{"formula": "barium tetraborate", "sg": "C2", "xc": "r2SCAN", "bulk modulus [GPa]": 177, "modulus of rigidity [GPa]": 129, "elastic modulus [GPa]": 312}
{"formula": "InMoF6 (indium molybdenum fluoride)", "sg": "Imma", "xc": "r2SCAN", "bulk modulus [GPa]": 42, "modulus of rigidity [GPa]": 22, "elastic modulus [GPa]": 56}
{"formula": "calcite-type aluminum orthoborate", "sg": "R-3c", "xc": "r2SCAN", "bulk modulus [GPa]": 227, "modulus of rigidity [GPa]": 153, "elastic modulus [GPa]": 375, "measured": "bulk modulus 207.2 GPa (synchrotron powder XRD in a diamond anvil cell at room temperature)"}
{"formula": "P", "sg": "Pm-3m", "xc": "r2SCAN+rVV10", "bulk modulus [GPa]": 122, "modulus of rigidity [GPa]": 95, "elastic modulus [GPa]": 227, "measured": "bulk modulus 70.7 GPa (6-coordinate, high-pressure phase); P (plastic crystal phase): shear modulus 1.8 GPa; P (white, I-43m): Young's modulus 4.61 GPa"}
{"formula": "wurtzite cadmium selenide", "sg": "P6_3mc", "xc": "r2SCAN+rVV10", "bulk modulus [GPa]": 54, "modulus of rigidity [GPa]": 14, "elastic modulus [GPa]": 39, "measured": "bulk modulus 53.2 GPa (ultrasonics), shear modulus 15.3 GPa, Young's modulus 42 GPa"}
{"formula": "Ti2NiP2", "sg": "Pmn21", "xc": "r2SCAN", "bulk modulus [GPa]": 172, "modulus of rigidity [GPa]": 95, "elastic modulus [GPa]": 240}
{"formula": "PaMnSi2 (protactinium manganese silicide)", "sg": "P2_1/m", "xc": "r2SCAN", "bulk modulus [GPa]": 161, "modulus of rigidity [GPa]": 93, "elastic modulus [GPa]": 234}
{"formula": "CsMo3S3 (cesium molybdenum sulfide)", "sg": "P6_3/m", "xc": "r2SCAN+rVV10", "bulk modulus [GPa]": 40, "modulus of rigidity [GPa]": 21, "elastic modulus [GPa]": 54}